[SevenNet-l3i5+D3(BJ) (machine-learned potential)] gamma-Si3N4 (Fd-3m, No. 227): mean atomic volume = 8.3 Å^3/atom [expt.: Si3N4 (P63/m): volume = 10.39 Å³/atom (150 K, diffraction)]